Calculated properties

When monoclinic potassium triborate (KB3O5) [P21/c] is calculated with PBEsol, the enthalpy of formation is -2.48 eV/atom. Measurements on K2B6O10 (phase not stated) find a formation enthalpy of -1107.4 kcal/mol (polycrystal, 298 K, solution calorimetry).
When Heusler Ni2NbGa [Fm-3m] is calculated with LAK, the enthalpy of formation is -0.29 eV/atom.
We ran B3LYP on monoclinic Mn2Al3Si3O11(OH)3 [P21/m] and found that its enthalpy of formation is -2.62 eV/atom.
We ran RPA on hexagonal Pt2B [P63/mmc] (single point on the r2SCAN geometry) and found that its enthalpy of formation is -0.16 eV/atom.
When orthorhombic antimony selenoiodide (SbSeI) [Pnma] is calculated with LDA, the enthalpy of formation is -0.32 eV/atom. Experimentally, SbSeI (Pnma) has a formation enthalpy of -22.3 kcal/mol, or -0.322 eV/atom (vapour pressure measurement).
We ran LAK on inverse spinel magnesium ferrite [Imma] and found that its enthalpy of formation is -2.21 eV/atom. When MgFe2O4 (magnesioferrite, Fd-3m) is measured, the formation enthalpy is -1440 kJ/mol (298 K).
We ran r2SCAN+D3 on ferrosilite (ferrous metasilicate) [Pbca] (remark: D3 may have made this false) and found that its enthalpy of formation is -2.35 eV/atom. As measured, it has a formation enthalpy of -1195.2 kJ/mol (ferrosilite, 298.15 K).
We ran PBE on berthierite (FeSb2S4) [Pnma] and found that its enthalpy of formation is -0.22 eV/atom. As measured, it has a formation enthalpy of -256.2 kJ/mol (298.15 K, critical compilation of equilibrium and calorimetric data).
We ran r2SCANh on pyrite iron(II) disulfide [Pa-3] and found that its enthalpy of formation is -0.45 eV/atom. In the lab, it shows a formation enthalpy of -178 kJ/mol (pyrite, 298 K).
We ran HSEsol on D03 trimanganese silicide and found that its enthalpy of formation is -0.08 eV/atom. When it is measured, the formation enthalpy is -0.268 eV/atom (298 K).
We ran BEEF-vdW on hexagonal lanthana and found that its enthalpy of formation is -3.46 eV/atom. In the lab, it shows a formation enthalpy of -1790 kJ/mol (A-type hexagonal, 298 K).
When NaCl-type potassium bromide is calculated with HSE06+D3, the enthalpy of formation is -1.97 eV/atom. In the lab, it shows a formation enthalpy of -94.12 kcal/mol (NaCl type, 298 K).
We ran MACE-MPA-0 (a learned potential that was trained on PBE), at its own relaxed structure and not DFT's on cubic mercuric fluoride and found that its enthalpy of formation is -1.40 eV/atom. When HgF2 (Fm-3m) is measured, the formation enthalpy is -422.6 kJ/mol (fluorite (C1), 298.15 K).
We ran LDA on monoclinic neodymium dititanate (Nd2Ti2O7) [P21] and found that its enthalpy of formation is -3.65 eV/atom.
When hexagonal chromium gallium carbide (Cr2GaC) [P63/mmc] is calculated with r2SCAN+D3, the enthalpy of formation is -0.12 eV/atom.
When klockmannite CuSe [P63/mmc] is calculated with r2SCAN-L, the enthalpy of formation is -0.16 eV/atom. In experiments on it, the formation enthalpy is -39.5 kJ/mol (powder, 298.15 K, calorimetry).
We ran vdW-DF3-opt2 on NbS2Cl2 [C2/m] and found that its enthalpy of formation is -1.20 eV/atom.
When AlB2-type terbium diboride is calculated with PBEsol, the enthalpy of formation is -0.59 eV/atom.
We ran rVV10 on Nb2CAs MAX phase [P63/mmc] and found that its enthalpy of formation is -0.57 eV/atom.
We ran HSE06 on LaCoGe3 [I4mm] and found that its enthalpy of formation is -0.50 eV/atom.
When rocksalt praseodymium arsenide is calculated with MS2, the enthalpy of formation is -1.57 eV/atom. Experimentally, it has a formation enthalpy of -73.4 kcal/mol (NaCl structure).
When L21 Pd2ZrIn is calculated with optB88-vdW, the enthalpy of formation is -0.70 eV/atom.
We ran BLYP on rhombohedral lithium niobate [R3c] and found that its enthalpy of formation is -2.74 eV/atom. Experiment gives it a formation enthalpy of -1338 kJ/mol.
When pyrite cobalt disulfide is calculated with BLYP, the enthalpy of formation is -0.25 eV/atom. Experiment gives it a formation enthalpy of -152.1 kJ/mol (cubic, 298 K).
We ran BEEF-vdW on orthorhombic tin monosulfide [Pnma] and found that its enthalpy of formation is -0.50 eV/atom. In experiments on it, the formation enthalpy is -0.5182 eV/atom (298 K).
We ran HSE06+D3 on tetragonal Tl2TeBr6 [P4/mnc] (remark: D3 may have made this false) and found that its enthalpy of formation is -0.65 eV/atom.
We ran r2SCAN on L12 ThRh3 and found that its enthalpy of formation is -0.73 eV/atom. Experimentally, ThRh3 (Pm-3m) has a formation enthalpy of -321.7 kJ/mol, or -0.8335 eV/atom (cubic, 298 K).
We ran RPBE on AlB2-type titanium diboride and found that its enthalpy of formation is -1.04 eV/atom. When it is measured, the formation enthalpy is -77.4 kcal/mol (298 K, oxygen bomb calorimetry).
When La3Si2 [P4/mbm] is calculated with HSE06, the enthalpy of formation is -0.72 eV/atom.
When marcasite-type osmium diphosphide [Pnnm] is calculated with vdW-DF3-opt2, the enthalpy of formation is -0.55 eV/atom. In experiments on OsP2 (Pnnm), the formation enthalpy is -33 kcal/mol, or -0.477 eV/atom (298 K).
We ran PBEsol on layered cesium antimony iodide and found that its enthalpy of formation is -0.90 eV/atom.
When monoclinic AlVTe2O8 [P21/c] is calculated with r2SCAN0, the enthalpy of formation is -1.96 eV/atom.